Computed values

TaWS3Se (C2/m, #12), two-dimensional structure, number of layers: 2 by PBE+D3(BJ) → vacuum work function 5.78 eV
TlIn (Imma), (110) surface, 5.6 Å film by PW91 → vacuum work function 3.70 eV
Ag2F (P-3m1, #164), (11-20) surface plane, 5.8 Å thick by DFT-LDA → vacuum work function 5.01 eV
NiIn4 (Ccce), (110) surface, 8.3 Å film by DFT (PBE) → vacuum work function 3.92 eV
BiSbSeTe2, Pb substituting for Bi in a sheet, 1 in 4 by PW91 → vacuum work function 5.34 eV
C49 ZrSi2, (001) surface plane, 9.1 Å thick by DFT (PBE) → vacuum work function 4.08 eV; vs measured: ZrSi2 (Cmcm): work function = 3.9 eV
PdSe2 (Pa-3), (100) surface, 6.3 Å film by PW91 → vacuum work function 5.02 eV; vs measured: PdSe2 (puckered pentagonal layered, Pbca): work function = 4.88 eV (film, 20 layers, Kelvin probe force microscopy)
AgCoGaO3 (Pmn2_1, #31), (100) surface plane, 6.0 Å thick by r2SCAN+rVV10 (remark: doubtful) → vacuum work function 4.27 eV
nisbite (NiSb2), (010) surface plane, 15.9 Å thick by DFT (PBE) → vacuum work function 4.43 eV
ZrTiN (Pmn2_1, #31), (100) surface plane, 7.8 Å thick by DFT-LDA → vacuum work function 3.33 eV
WN (P63mc), (10-10) surface, 5.0 Å film by DFT (PBEsol) → vacuum work function 5.01 eV; vs measured: WN (phase not stated): work function = 5 eV
W2Si3Ge (Amm2, #38), (010) surface plane, 9.2 Å thick by PW91 → vacuum work function 4.44 eV
InTe, Pb incorporated on the In sublattice in a sheet, 12.5% Pb doping by DFT (PBE) (remark: doubtful: the k-mesh, or the interpolation on it, may be too coarse) → vacuum work function 4.21 eV
orthorhombic PtSi (Pnma, #62), (001) surface plane, 12.0 Å thick by DFT (PBEsol) → vacuum work function 4.77 eV; vs measured: PtSi (Pnma): work function = 5.4 eV (approximate mid-value of reported values)
TiCrC2 (R-3m, #166), (11-20) surface plane, 5.9 Å thick by DFT (PBEsol) (remark: doubtful) → vacuum work function 4.34 eV
Sc2Ge2S5, Hf incorporated on the Sc sublattice in a sheet, 25% Hf doping by TPSS (remark: doubtful) → vacuum work function 5.01 eV
RhAl3 (Pm-3m, #221), (111) surface plane, 17.7 Å thick by WC → vacuum work function 4.32 eV
Co2HfSi2 (I4/mmm), (100) surface, 7.4 Å film by PW91 → vacuum work function 4.34 eV
Ti (P6/mmm, #191), (0001) surface plane, 7.5 Å thick by DFT (PBE) → vacuum work function 3.68 eV; vs measured: Ti (hcp, P63/mmc): work function = 4.45 eV ((0001) face)
AuIn2Sb2 (P2/c, #13), (001) surface plane, 5.7 Å thick by DFT (PBEsol) → vacuum work function 3.97 eV
Ir4Cd (R-3m, #166), (10-11) surface plane, 7.1 Å thick by DFT (PBEsol) → vacuum work function 4.93 eV
hcp Zn (P6_3/mmc, #194), (0001) surface plane, 9.9 Å thick by DFT (PBEsol) → vacuum work function 4.39 eV; vs measured: work function = 4.26 eV ((0001) face, photoelectric)
Li2AuNiO4 (I-4m2, #119), (100) surface plane, 4.3 Å thick by PW91 → vacuum work function 5.32 eV
NbTiO4 (Cmmm, #65), (100) surface plane, 9.9 Å thick by DFT (PBEsol) → vacuum work function 4.80 eV
TiPtSi (Pnma, #62), (010) surface plane, 5.7 Å thick by HSE06 hybrid DFT → vacuum work function 4.58 eV
InGaSe3, Pb substituting for In in a sheet, 14.3% Pb by DFT (PBE) (remark: doubtful) → vacuum work function 5.66 eV
Te (Pm-3m, #221), (111) surface plane, 14.5 Å thick by DFT-LDA → vacuum work function 4.90 eV; vs measured: Te (hexagonal, P3121): work function = 4.95 eV
Mo3InSe3 (P6_3/m, #176), (0001) surface plane, 4.5 Å thick by r2SCAN meta-GGA → vacuum work function 4.62 eV
ThHg2 (P6_3/mmc, #194), (11-20) surface plane, 9.7 Å thick by DFT (PBEsol) → vacuum work function 4.17 eV
Fe2CoNiB2 (Fmm2, #42), (110) surface plane, 3.6 Å thick by DFT (PBE) → vacuum work function 4.23 eV
In6Al (C2/m, #12), (100) surface plane, 5.8 Å thick by DFT (PBE) → vacuum work function 3.91 eV
CdI2-type TiTe2, two-dimensional structure, number of layers: 3 by DFT-LDA → vacuum work function 5.04 eV; vs measured: TiTe2 (1T-CdI2 type, P-3m1): work function = 5.5 eV ((001) face, very-low-energy electron diffraction)